Simulation summary

compound	symmetry	case	method	result	observed
monoclinic NiSi	C2/m, no. 12	-	DFT-PBEsol	average volume per atom 12.4 Å³ per atom	NiSi (Pnma): volume = 12.10 Å³/atom (diffraction)
TaRhSn	F-43m	-	DFT-PBEsol	average volume per atom 19.1 Å³ per atom	-
monoclinic PdCaBaO4	P2/m, no. 10	-	DFT-HSE06	E_form -1.79 eV/atom	-
tetragonal GaInMg6Sr	P4mm, no. 99	-	DFT-r2SCAN	E_form -0.20 eV/atom	-
AlB2N3	P63mc	-1.5% biaxial strain in the (0001) plane, other dimensions held	DFT-r2SCAN	computed bandgap 4.27 eV	-
tetragonal Pd3NbMg2	P4/mmm, no. 123	under biaxial strain of +1% in the (100) plane	DFT-HSE06	computed bandgap 0.00 eV	-
hexagonal Zn5Mg	P-6m2, no. 187	in the MgAl5 lattice	DFT-HSE06	N(E) within ~0.2 eV of E_F 0.253 states/eV per atom	-
rhombohedral Zn2Be3Se5	R3m, no. 160	in the Be3Zn2S5 lattice	DFT-r2SCAN	static k value 7.5	-
tetragonal Mn2NbTi	P4/mmm, no. 123	-	PET-OMat-S (machine-learned potential)	elastic constant C44 51.77 GPa; Poisson's ratio from the Hill-averaged bulk and shear moduli 0.325; longitudinal sound velocity v_l (polycrystalline) 6.104 km s⁻¹; speed of sound (shear waves, polycrystal) 3.110 km s⁻¹; elastic-constant Debye temperature T_D 432.1 K	-
monoclinic NbTaMg4N6	Cm, no. 8	under biaxial strain of +1.6% in the (100) plane	MS2	computed bandgap 3.07 eV	-
trigonal ZrSrSO6	P312, no. 149	-	DFT-r2SCAN	static k value 17.1	-
cubic NbS	Pm-3m, no. 221	-	DFT-PBEsol	minimum optical phonon frequency ω_min at the Γ point (imaginary modes negative) -63.10 1/cm	-